Calculated properties

the RPA on formation and cohesion (on r2SCAN's orbitals) run on AsF5 (P6_3/mmc, #194) finished: RPA-calculated E_form = -2.19 eV/atom, cohesive energy E_coh from ACFDT-RPA = 3.26 eV/atom
r2SCAN run on Nb3V2Mn7 (R3m) finished: rigidity modulus = 92 GPa, Young's modulus of elasticity = 219 GPa
PBEsol run on HfTiMn4 (F-43m) finished: net magnetic moment μ = 0.40 μB per atom
r2SCAN run on V3Mg2S5 (C2/m, #12) finished: net magnetic moment μ = 0.00 μB per atom
r2SCAN run on FeCrP (P-62m, #189) finished: theoretical VBM–CBM gap = 0.00 eV
r2SCAN+rVV10 run on CrAlScFeTe6 (P-1, #2) finished: density ρ = 5.21 g/cc, energy above the convex hull of competing phases = 32 meV/atom, cohesive energy per atom = 3.77 eV/atom
r2SCAN+rVV10 run on 2H-MoSe2 finished: vacuum level difference across the freestanding monolayer = 0.00 eV
r2SCAN+U run on Ti3Fe4O12 (P1, #1) finished: compression modulus = 146 GPa
LAK run on Na2RbP (Fm-3m, #225) finished: density ρ = 2.80 g/cc, energy above the convex hull of competing phases = 62 meV/atom
HSE06 run on Sc2O3 (R-3c, #167) finished: net magnetic moment μ = 0.00 μB per atom
HSE06 run on Fe9F31 (P1) finished: V/N = 13.4 Å^3/atom
HSE06 run on NiMo2O6 (Pbcn) finished: V/N = 10.8 Å^3/atom
optB86b-vdW run on In2Zn2S5 (R3m, #160) finished: net magnetic moment μ = 0.00 μB per atom
r2SCAN run on ReHfBa2N5 (P2_1/m, #11) finished: enthalpy of formation = -1.20 eV/atom
r2SCAN run on InGa3N4 (P63mc) finished: net magnetic moment μ = 0.00 μB per atom
r2SCAN+U run on TiFeCu4O6 (Cm, #8) finished: E(lowest collinear) − E(spin spiral) = 1.5 meV per magnetic atom, magnitude of the spin-spiral wave vector q = 363 ° per nm, pitch length of the magnetic spiral = 10 Å, angle away from parallel or antiparallel alignment for the spiral's nearest rotating spins = 72 °
r2SCAN+rVV10 run on Cr2Si (P4_2/mmc, #131) finished: net magnetic moment μ = 0.00 μB per atom
r2SCAN+rVV10 run on VY2Te5 (Pbam, #55) finished: largest local moment = 2.01 μB, saturation magnetisation μ_0M_s = 0.00 T, magnitude of the spin polarization at the Fermi level = 0.00 %, E(lowest non-FM order) − E(FM) = -16 meV per magnetic atom
r2SCAN+rVV10 run on GaLiI4 (001) (P2_1/c, #14) finished: surface formation energy = 0.12 J m⁻²
r2SCAN+rVV10 run on Hg2TlKTe4 (101) (I-42m, #121) (remark: perhaps lowered by a distortion) finished: surface formation energy = 0.07 J m⁻²
a study of an altermagnet's splitting in HSE06 (with r2SCAN's k-mesh correction) run on KCuFe2Se4·H2O (P4_1, #76) (remark: from a coarse k-mesh) finished: HSE06 mean altermagnetic band splitting = 0.083 eV
r2SCAN run on CaPbB2O6 (10-14) (R-3, #148) finished: ionisation energy = 6.63 eV
r2SCAN+rVV10 run on CrAlO4F (P4_12_12, #92) finished: density ρ = 2.85 g/cc, energy above the convex hull of competing phases = -16 meV/atom, cohesive energy per atom = 5.36 eV/atom
HSE06 run on GaFe3O6 (R3, #146) finished: V/N = 10.0 Å^3/atom
r2SCAN run on HfSc2N (C222_1, #20) finished: V/N = 17.8 Å^3/atom
r2SCAN run on NiSe (P42/mmc) finished: V/N = 18.5 Å^3/atom [measured: NiSe (P63/mmc): volume 15.51 Å³/atom (diffraction)]
r2SCAN+rVV10 run on MoSnSe5 (P1, #1) finished: density ρ = 5.83 g/cc, energy above the convex hull of competing phases = 27 meV/atom, cohesive energy per atom = 3.77 eV/atom
the RPA on the volume (on r2SCAN's orbitals) run on Th2C2Sb (C2/c, #15) finished: RPA atomic volume = 21.82 Å^3/atom
r2SCAN run on ZrSnGe (P-1) finished: V/N = 24.4 Å^3/atom
r2SCAN run on Ta5N3 (C2/c, #15) finished: enthalpy of formation = -1.04 eV/atom
r2SCAN run on WIr2O6 (201) (Pna2_1, #33) (remark: may be polar) finished: surface formation energy = 1.48 J m⁻²
r2SCAN run on NaLa2Os3O11 (Pn-3) finished: compression modulus = 138 GPa